DFT results

Ag2 Cl4 Li1 Rb1 [I222] by r²SCAN+rVV10 => density ρ 3.83 g/cm³, energy relative to competing phases 22 meV atom⁻¹, cohesion energy 3.17 eV/atom
Cd3 Na2 S6 [C2] by r²SCAN+rVV10 => density ρ 3.74 g/cm³, energy relative to competing phases 77 meV atom⁻¹, cohesion energy 2.98 eV/atom
S (sulfur) [R-3] by r²SCAN+D4 => V/N 24.9 Å³ per atom [lab value: S (Fddd): volume = 25.78 Å³/atom (diffraction)]
Al2 Ca1 S6 Ta1 [P-1] by r²SCAN+rVV10 => magnetization M 0.00 μB/atom
V2CrNi [Ama2] by DFT (r2SCAN) => formation energy -0.07 eV/atom
Co2 Pd13 Ti5 [P4/mmm], double counting: fixed, bands: pbesol, kelvin: 600 by PBEsol+DMFT at 600 K with a fixed double counting, paramagnetic => DMFT bandgap Eg in the PM phase 0.0 eV, ratio of the DMFT effective mass to the band mass 1.92, γ per formula unit (DMFT) 58.0 mJ/(mol K²), DMFT long-time local moment along one axis in the paramagnetic state, maximum over sites 0.72 μB, largest unscreened (instantaneous) local moment along one axis within DMFT 1.61 μB
CuMnOSe [P63mc] by r²SCAN+rVV10 => maximum local magnetic moment 3.83 μB, magnetic polarization J 0.00 T, absolute value of the spin polarization at EF 0.00 %, energy of the lowest non-ferromagnetic order relative to the ferromagnetic state -48 meV per magnetic atom
Fe1 Ni6 O7 [P6_3/mmc] by r²SCAN+U => calculated Eg 1.51 eV
Ba1 In2 Se5 Sr1 [Pbca] by DFT (r2SCAN) => V/N 30.2 Å³ per atom
B4C (boron carbide) [R-3m] by SCAN => V/N 16.3 Å³ per atom
MnTe2 (manganese ditelluride) [P-3m1] by r²SCAN+rVV10 => V/N 26.5 Å³ per atom [lab value: MnTe2 (Pa-3): volume = 27.89 Å³/atom (diffraction)]
As1 Fe1 Se2 Ti1 [P2/m] by r²SCAN+rVV10 => V/N 18.0 Å³ per atom
Ti3Pd8Zn2Sn3 [Pm-3m] by DFT (r2SCAN) => V/N 16.0 Å³ per atom
Sr5PtC2S2 [Cm] by DFT (r2SCAN) => V/N 28.6 Å³ per atom
F6 Ga1 Rh1 [P-42_1m] by DFT (r2SCAN) => V/N 11.9 Å³ per atom
H2 Pd4 Sn1 [C2] by r²SCAN+DMFT at 600 K with a fixed double counting => spectral weight on magnetic ions normalised to the total at the poorer edge of the DMFT energy gap, assigned 0 if there is no gap or a broad band sets it 0.00 %
ScNbOSe3 [P-1] by r²SCAN+rVV10 (remark: the magnetic order is undecided) => maximum local magnetic moment 0.56 μB, magnetic polarization J 0.09 T, absolute value of the spin polarization at EF 53 %, energy of the lowest non-ferromagnetic order relative to the ferromagnetic state 0.0 meV per magnetic atom
Ba5Mn3Ru2O15 [R-3m] by r²SCAN+U => magnetization M 0.00 μB/atom
Ca1 Rb1 S3 Sc1 [P2_1/m] by r²SCAN+rVV10 => formation energy -2.09 eV/atom
As2 Mg1 Na2 [P4/mbm] by r²SCAN+rVV10 => bulk modulus B0 42 GPa
B4 Cr1 Mo1 [R3m] by isotropic Eliashberg theory in r²SCAN => r2SCAN superconducting transition temperature from isotropic Eliashberg theory 0.1 K
Fe6 Ga1 In3 Mn1 O18 Ti1 [Pnn2] by r²SCAN+U => energy relative to competing phases 62 meV atom⁻¹
CsFeO2 [Pbca] by r²SCAN+U => density ρ 4.95 g/cm³, energy relative to competing phases -108 meV atom⁻¹
Cu2 Ge2 Te3 [R3] by r²SCAN+rVV10 => V/N 26.0 Å³ per atom
Be2 Cu2 Ge1 O5 [Cmc2_1] by DFT (r2SCAN) => V/N 9.6 Å³ per atom
Li1 O4 Ti2 [Imma] by a test of r²SCAN+U's magnetic order (no splitting calculated) (remark: not an altermagnet) => HSE06 mean altermagnetic band splitting 0.000 eV
Ag1 La2 O6 Ti1 [P2_1/c] by hybrid DFT (HSE06) => calculated Eg 1.43 eV
HfTi2O6 [P21/c] by DFT (r2SCAN) => magnetization M 0.00 μB/atom
Pd3C2 [C2/m] by DFT (r2SCAN) => V/N 12.9 Å³ per atom
Al20 Co3 Fe5 [Amm2], (010) surface by DFT (r2SCAN) => WF 4.24 eV
N3 Ta1 Ti1 [R3c] by r²SCANh => formation energy -1.37 eV/atom
Ca4 Ni1 O5 [C2/m] by r²SCAN+U => density ρ 3.89 g/cm³, energy relative to competing phases 58 meV atom⁻¹